Formula, Symmetry, System, Functional, Remark, Calculated lowest direct bandgap [eV], lab value
matlockite (PbFCl), -, -, GGA-PBEsol, -, 3.276, "band gap = 5.2 eV (single crystal, reflection spectroscopy)"
rock-salt AgBr, Fm-3m, at 3 GPa, GW (G0W0 from PBE), -, 3.915, "AgBr (phase not stated) at ambient pressure: smallest direct gap = 4.44 eV (4.2 K, exciton peak plus binding energy, optical absorption)"
CO2, #180, 9 GPa, HSE06@PBE, -, 8.938, -
InLiRbCsCl6, #216, -, HSE06@PBE, -, 4.351, -
In4Ga4P5As3, Cm, -, MS2, -, 0.703, -
SnO, P4/nmm, on the lattice of PbO, HSE, -, 2.573, unstrained SnO (P4/nmm): smallest direct gap = 2.27 eV
GeSi2C3, I-4m2, on the lattice of PbSi2C3, PBE0@PBE, -, 3.660, -
TiZrBa2O6, #25, [100] axis strained uniaxially by +0.8%, GGA-PBEsol, -, 2.681, -
TiSiC2, #156, with the lattice vectors of HfSiC2, GGA-PBEsol, -, 0.654, -
Mo2S3Te, #156, -, r²SCAN+rVV10, -, 1.061, -
SnGeS2, #31, 4 GPa, PBEsol0, -, 2.182, -
GaSbTe3, -, 2D sheet, PBE+rVV10L, -, 0.513, -
AlSiGeTaO8, #119, "under biaxial strain of +1% in the (001) plane, other dimensions fixed", r²SCAN, -, 4.569, -
SnLi2TeO6, #146, -, HSE, -, 3.241, SnLi2TeO6 (Pnn2): band gap = 4.0 eV
LiH2OCl, #63, -, HSE06@PBE, -, 7.084, -
BaLaGaO4, I4mm, +3% uniaxial strain along [001], GW (G0W0 from PBE), -, 4.572, -
LiTaO3, Cmcm, -, HSE06@PBE, -, 5.604, LiTaO3 (R3c): smallest direct gap = 4.9 eV (298 K)
SnTiCa2O6, #25, 4 GPa, GGA-PBE, -, 3.337, -
c-BN, -, (001) in-plane biaxial strain of +1%, GW (G0W0 from PBE), -, 10.72, "BN (hexagonal layered, P63/mmc): smallest direct gap = 6.36 eV (film, 300 K, photocurrent excitation spectroscopy)"
HfZr3O8, #115, (001) in-plane biaxial strain of -2%, HSE06@PBE, -, 6.348, -
CdCl2, #166, with the lattice vectors of CdBr2, PBE0@PBE, -, 5.599, "unstrained CdCl2 (R-3m): band gap = 6.4 eV (single crystal, near-normal-incidence reflectance)"
SnCsBr2I, #38, [001] axis strained uniaxially by +1%, GGA-PBEsol, doubtful: the gap is so narrow that the bands may be crossed or inverted, 0.066, "unstrained SnCsBr2I (alloy, Pm-3m): band gap = 1.65 eV (optical absorption onset)"
high-temperature gamma-Na2Si2O5, -, -, HSEsol, -, 5.788, -
ZnCdS2, #156, "under biaxial strain of +2.4% in the (10-10) plane, other dimensions fixed", mBJ, -, 2.511, -